First-principles data

With r2SCAN meta-GGA, we obtain for RhSbTe (P213) a calculated direct band gap of 0.78 eV and a calculated band gap with SOC of 0.52 eV.

Calculations on LiY2NbO6 (P21/c) with HSE06 hybrid DFT yield a calculated direct band gap of 5.30 eV and a calculated band gap with SOC of 5.15 eV.

Calculations on C10H7Br5O (P-1) with HSE06 hybrid DFT yield a calculated direct band gap of 4.27 eV and a calculated band gap with SOC of 4.17 eV.

Experiment gives AgIn5Se8 (P-42m) a band gap of 1.1 eV (polycrystal, UV-vis absorption edge). Calculations on AgIn5Se8 (P-42m) with HSE06 hybrid DFT yield a calculated direct band gap of 1.25 eV and a calculated band gap with SOC of 1.18 eV.

Calculations on CaI2·6H2O (P321) with HSE06 hybrid DFT yield a calculated direct band gap of 4.34 eV, a calculated band gap with SOC of 4.23 eV and a calculated direct band gap with SOC of 4.23 eV.

Calculations on Cr2(NH3)6(NH2)3I3 (P63/mmc) with HSE06 hybrid DFT yield a calculated direct band gap of 4.78 eV and a calculated band gap with SOC of 4.77 eV.

With r2SCAN+rVV10, we obtain for C13H12O4 (P21) a calculated direct band gap of 3.15 eV.

With r2SCAN+U, we obtain for TlFeAlF6 (C2) a calculated direct band gap of 3.33 eV and a calculated band gap with SOC of 3.16 eV.

Calculations on KSr3Br7 (C2/m) with HSE06 hybrid DFT yield a calculated direct band gap of 5.06 eV and a calculated band gap with SOC of 5.02 eV.

Calculations on ScSeCl (P42/mmc) with r2SCAN+rVV10 yield a calculated direct band gap of 1.50 eV.

Calculations on Ag2Mo2O5(SeO3)2 (C2/c) with HSE06 hybrid DFT yield a calculated direct band gap of 3.21 eV and a calculated band gap with SOC of 3.14 eV.

With HSE06 hybrid DFT, we obtain for RbUO2(AsO4) (C2/c) a calculated direct band gap of 4.49 eV, a calculated band gap with SOC of 4.19 eV and a calculated direct band gap with SOC of 4.19 eV.

With HSE06 hybrid DFT, we obtain for Rb4PdP2Se8 (P-1) a calculated direct band gap of 2.30 eV and a calculated band gap with SOC of 2.27 eV.

With HSE06 hybrid DFT, we obtain for CsLiCeO3 (Cmcm) a calculated direct band gap of 4.23 eV, a calculated band gap with SOC of 4.04 eV and a calculated direct band gap with SOC of 4.04 eV.

Calculations on Sn3S4 (C2/m) with GW (G₀W₀@r2SCAN) yield a calculated direct band gap of 0.81 eV, a Z(VBM) of 0.75, a CBM quasiparticle weight Z of 0.76, a calculated band gap with SOC of 0.80 eV and a calculated direct band gap with SOC of 0.80 eV.

Calculations on C17H16N4O2 (P-1) with HSE06 hybrid DFT yield a calculated direct band gap of 5.08 eV and a calculated band gap with SOC of 4.88 eV.